First-principles data

Calculations on EuH<sub>2</sub> (Pnma, orthorhombic) with MACE-MPA-0 (machine-learned potential) yield a volume per atom of 13.5 Å³/atom. As measured, EuH2 (Pnma) has a volume of 14.20 Å³/atom (diffraction).
Calculations on NaVO<sub>2</sub> (C2/m, monoclinic) (+0.8% biaxial strain in the (100) plane) with PET-OMat-S (machine-learned potential) yield a volume per atom of 11.2 Å³/atom.
With DFT (PBE), we obtain for CsCl-type LiHg (Pm-3m) a volume per atom of 18.5 Å³/atom. As measured, LiHg (Pm-3m) has a volume of 17.76 Å³/atom (diffraction).
With DFT (PBEsol), we obtain for ordered Si<sub>0.5</sub>Ge<sub>0.5</sub> (Pmma, orthorhombic) (-1% biaxial strain in the (010) plane) a volume per atom of 21.1 Å³/atom.
With DFT (PBE), we obtain for ordered Sn<sub>0.5</sub>Si<sub>0.5</sub>O<sub>2</sub> (P2<sub>1</sub>, monoclinic) a volume per atom of 16.7 Å³/atom.
With revPBE, we obtain for PdHg<sub>2</sub>Zn (Pmm2, orthorhombic) a volume per atom of 19.4 Å³/atom.
With PET-OMat-S (machine-learned potential), we obtain for InAlN2 (P3m1) (P3m1 order with 12% unlike pairs) a volume per atom of 13.3 Å³/atom.
Calculations on CdCl2-type NiCl2 (R-3m) (-2% biaxial strain in the (0001) plane) with rev-vdW-DF2 yield a volume per atom of 18.9 Å³/atom. Experiment gives unstrained NiCl2 (R-3m) a volume of 20.31 Å³/atom (diffraction).
With MACE-MPA-0 (machine-learned potential), we obtain for MnFeGa<sub>2</sub>F<sub>10</sub> (C2/m, monoclinic) (+3% biaxial strain in the (001) plane) a volume per atom of 14.0 Å³/atom.
With DFT (PBEsol), we obtain for ScGa2B3N6 (Cm) a volume per atom of 8.9 Å³/atom.
With DFT (PBE), we obtain for In<sub>2</sub>ScAlN<sub>4</sub> (Cm, monoclinic) (+2% uniaxial strain along [100]) a volume per atom of 14.3 Å³/atom.
Calculations on double perovskite barium iron molybdate (Fm-3m, cubic) (P = 4.5 GPa) with PET-OMat-S (machine-learned potential) yield a volume per atom of 13.4 Å³/atom. In the lab, Ba2FeMoO6 (Fm-3m) at ambient pressure shows a volume of 13.13 Å³/atom (diffraction).
With r2SCAN meta-GGA, we obtain for KGdO<sub>2</sub> (R-3m, rhombohedral) a volume per atom of 16.6 Å³/atom.
Calculations on NaTl-type LiAl (at 4 GPa) with MS2 yield a volume per atom of 14.8 Å³/atom.
Calculations on CuIn<sub>2</sub>Al<sub>3</sub>O<sub>8</sub> (Cm, monoclinic) (-0.8% biaxial strain in the (001) plane) with MACE-MPA-0 (machine-learned potential) yield a volume per atom of 11.3 Å³/atom.
With PBEsol+D3(BJ), we obtain for ZnCdS<sub>2</sub>O<sub>8</sub> (Amm2, orthorhombic) a volume per atom of 11.4 Å³/atom.
Calculations on ordered Ge<sub>0.5</sub>Si<sub>4.5</sub>C (Cm, monoclinic) (-1.5% biaxial strain in the (010) plane) with r2SCAN meta-GGA yield a volume per atom of 16.2 Å³/atom.
Calculations on ordered Mg<sub>0.5</sub>Zn<sub>0.5</sub>O (Pmn2<sub>1</sub>, orthorhombic) with MACE-MPA-0 (machine-learned potential) yield a volume per atom of 12.3 Å³/atom.
With DFT (PBE), we obtain for AlAg (C2/m, monoclinic) (+0.5% biaxial strain in the (100) plane) a volume per atom of 17.0 Å³/atom. As measured, unstrained AlAg (R-3m) has a volume of 17.18 Å³/atom (diffraction).
With GFN1-xTB (tight binding), we obtain for ordered Hf<sub>0.25</sub>Ti<sub>0.75</sub>O<sub>2</sub> (C222, orthorhombic) (at 12 GPa) a volume per atom of 9.8 Å³/atom.
With DFT (PBEsol), we obtain for W<sub>7</sub>Co (Cmmm, orthorhombic) a volume per atom of 15.2 Å³/atom.
Calculations on InAl<sub>2</sub>N<sub>3</sub> (Cmc2<sub>1</sub>, orthorhombic) (+1.5% uniaxial strain along [001]) with PET-OMat-S (machine-learned potential) yield a volume per atom of 12.3 Å³/atom.
Calculations on 51R-SiC (-1% biaxial strain in the (0001) plane) with SevenNet-0 (machine-learned potential) yield a volume per atom of 10.3 Å³/atom. Experiment gives unstrained SiC (51-layer polytype, R3m) a volume of 10.34 Å³/atom (diffraction).
With DFT (PBEsol), we obtain for Sn<sub>2</sub>SiGeO<sub>8</sub> (Cmmm, orthorhombic) (at 4 GPa) a volume per atom of 10.2 Å³/atom.
With MACE-MPA-0 (machine-learned potential), we obtain for Cd4 S1 Se1 Te2 (Pm) (P = 1.5 GPa) a volume per atom of 31.0 Å³/atom.
Calculations on W<sub>2</sub>CrN<sub>3</sub> (P-6m2, hexagonal) with DFT (PBE) (remark: not the ground state) yield a volume per atom of 9.9 Å³/atom.
With DFT (PBEsol), we obtain for La2GeSiO7 (Cm) a volume per atom of 15.1 Å³/atom.
With PET-OMat-S (machine-learned potential), we obtain for SrSnS<sub>3</sub> (R3m, rhombohedral) a volume per atom of 24.5 Å³/atom.
Calculations on rock-salt MgSe (Fm-3m, cubic) (+0.75% uniaxial strain along [110]) with r2SCAN meta-GGA yield a volume per atom of 20.6 Å³/atom.
Calculations on Y<sub>3</sub>Sc<sub>2</sub>In<sub>3</sub>N<sub>8</sub> (Cm, monoclinic) (+3% biaxial strain in the (010) plane) with DFT (PBEsol) yield a volume per atom of 13.5 Å³/atom.
With r2SCAN meta-GGA, we obtain for Ag (Im-3m, cubic) a volume per atom of 17.5 Å³/atom. In experiments on Ag (Fm-3m), the volume is 17.05 Å³/atom (293 K, diffraction).
With CHGNet 0.3.0 (machine-learned potential), we obtain for ordered W<sub>0.5</sub>Mo<sub>0.5</sub> (Cmmm, orthorhombic) (+2.4% biaxial strain in the (100) plane) a volume per atom of 16.3 Å³/atom.